Calculated properties

Task: estimate the DFT-PBE result for a (100)-oriented surface of Mg6SiSnGe [Imm2] (d_slab = 6.9 Å).
Answer: calculated energy band gap 0.00 eV

Q: What does MACE-MPA-0 (machine-learned potential) give for Al substituting for Ge (next to 3 S) in Ge2SSe [Pmn21] (1 in 16) (remark: doubtful: it includes the strain energy of another functional's geometry)?
A: The substitution energy is -0.43 eV.

Q: What does DFT-PBEsol give for a (11-20)-oriented surface of LiSn2As2 [R-3m] (d_slab = 6.0 Å)?
A: The surface energy per unit area is 0.59 J m-2.

Experiment gives GaAlO3 (alloy, R-3c) a band gap of 6.45 eV (film, XPS energy-loss onset).
Q: What does DFT-PBEsol give for a two-dimensional (2D) nanosheet of GaAlO3 [R3m] (layer number N = 1)?
A: The calculated minimum vertical band gap is 2.244 eV.

Task: estimate the DFT-PBEsol result for a (100)-oriented surface of PtNi3Al4 [Cmmm] (d_slab = 14.6 Å).
Answer: surface energy per unit area 2.34 J m-2

Task: estimate the DFT-PBE result for the (100) surface of SnCd2F6 [I4/mmm] (5.9 Å film).
Answer: CBM depth below vacuum 4.11 eV

Q: What does rev-vdW-DF2 give for a sheet of Ga2TeS [R3m] (2 layers) (remark: doubtful)?
A: The CBM depth below vacuum is 5.40 eV.

Q: What does DFT-PBE give for Ga3AlB2P6 [Cm]?
A: The low-frequency dielectric constant is 11.8.

Task: estimate the DFT-r2SCAN result for In(Si) in manganese silicon nitride (MnSiN2) [Pna21] (1 out of 8).
Answer: substitution energy 4.62 eV

Q: What does DFT-PBEsol give for neutral V(In) (next to 1 As and 3 P) in ordered InP0.5As0.5 [P3m1] (36-atom cell, chemical potentials of the pure elements)?
A: The defect formation enthalpy ΔH_f is 3.74 eV.

Task: estimate the SevenNet-0+D3(BJ) (machine-learned potential) result for a (11-20)-oriented surface of ordered Hg0.5Mg0.5Te [R3m] (d_slab = 6.9 Å).
Answer: surface energy per unit area 0.39 J m-2

Task: estimate the DFT-PBEsol result for Si(N) (site 1 of 3) in ordered Sc0.8In0.2N [R-3m] (Si doping level: 20%).
Answer: calculated energy separation between the highest filled and lowest empty states 0.000 eV

Task: estimate the DFT-PBEsol result for Ge(Co) in 2H-silver cobalt oxide (1 out of 8).
Answer: length of lattice vector a 2.856 Å, cell parameter along the c axis 12.32 Å, mean dopant–neighbour distance over the 6 closest atoms 1.921 Å and lattice volume change on a per-atom basis 1.721 %

Task: estimate the PBE+D3(BJ) result for a two-dimensional (2D) nanosheet of antimony selenide (Sb2Se3) [Pnma] (4-layer).
Answer: nearest-neighbor distance averaged over all atoms 2.685 Å, height difference Δz between the highest and lowest atoms 22.89 Å and mean layer spacing 5.890 Å

Task: estimate the DFT-PBEsol result for neutral Zn(Sc) in Sc4MgZnS8 [F-43m] (28-atom cell, chemical potentials of the pure elements) (remark: doubtful).
Answer: defect formation enthalpy ΔH_f 5.00 eV

Task: estimate the DFT-PBE result for a (100)-oriented surface of ordered Sn0.5Si0.5O2 [Pmn21] (d_slab = 7.5 Å) (remark: doubtful: the cell's symmetry or starting geometry may have kept it from a lower structure).
Answer: CBM depth below vacuum 6.00 eV

Task: estimate the PBE+D3(BJ) result for a two-dimensional (2D) nanosheet of BiSb5Te9 [Cm] (2-layer).
Answer: CBM depth below vacuum 4.31 eV

Experiment gives BaS2 (C2/c) a volume of 29.04 Å³/atom (diffraction).
Task: estimate the PET-OMat-S (machine-learned potential) result for BaS2 [Cmcm].
Answer: atomic volume 33.7 A^3/atom

Task: estimate the DFT-PBEsol result for a (001)-oriented surface of MnFe2Ni3 [P2/m] (d_slab = 12.2 Å).
Answer: nearest-neighbor distance averaged over all atoms 2.432 Å, slab thickness between the outermost nuclei 10.25 Å and shortest interatomic distance 2.414 Å

Task: estimate the PET-MAD-S 1.6 (machine-learned potential) result for vacancy-ordered double perovskite cesium platinum iodide.
Answer: E_form -1.14 eV atom⁻¹

Q: What does DFT-PBE give for the (010) surface of SnGeTe2 [Cm] (12.9 Å film)?
A: The CBM depth below vacuum is 4.04 eV.

Q: What does DFT-PBE give for a neutral Cu interstitial in HfZrN2I2 [R3m] (24-atom cell) (remark: doubtful: the moment doesn't fit the electron count, so bands are partly filled on this k-mesh)?
A: The total magnetization of the cell is 0.553 μ_B and the highest spin moment of any atom is 0.054 μ_B.

Q: What does HSE06@PBE give for Cd7ZnSe8 [P3m1]?
A: The calculated largest gap near E_F is 1.460 eV and the calculated energy separation between the highest filled and lowest empty states is 1.460 eV.

Task: estimate the DFT-PBE result for ordered Hf0.5Zr0.5N [R-3m].
Answer: N(E) within ~0.4 eV of E_F 0.311 states/eV per atom

Q: What does DFT-PBE give for a (11-20)-oriented surface of ordered CdS0.6Se0.4 [R3m] (d_slab = 8.5 Å)?
A: The surface energy per unit area is 0.29 J m-2.

Task: estimate the DFT-PBE result for Zr(Ti) in titanium orthosilicate (TiSiO4) [C2] (1 out of 6) (remark: doubtful: it includes the strain energy of another functional's geometry).
Answer: substitution energy -0.46 eV

Task: estimate the LAK result for Co3Ir [P63/mmc].
Answer: N(E) within ~0.4 eV of E_F 0.737 states/eV per atom, spin polarisation near the Fermi level -63.89 % and highest spin moment of any atom 2.035 μ_B

Q: What does DFT-PBEsol give for neutral O(i) in tetratantalum hafnium pentacarbide (HfTa4C5) [C2/m] (30-site supercell)?
A: The max. displacement of host atoms is 0.332 Å.

Task: estimate the DFT-PBEsol result for Sn3Ge2 [P4/mbm].
Answer: N(E) within ~0.2 eV of E_F 0.490 states/eV per atom

Q: What does HSE06@PBE give for ordered ZnS0.5Se0.5 [P3m1]?
A: The calculated largest gap near E_F is 2.589 eV and the calculated energy separation between the highest filled and lowest empty states is 2.589 eV.

Q: What does DFT-PBE give for N(O) in CeRuPO [P4/nmm] (N doping level: 25%) (remark: doubtful)?
A: The total magnetization of the cell is 0.536 μ_B.

Q: What does DFT-PBEsol give for B substituting for Si in Mg2TiSiO6 [R3] (1 in 4)?
A: The substitution energy is 3.78 eV.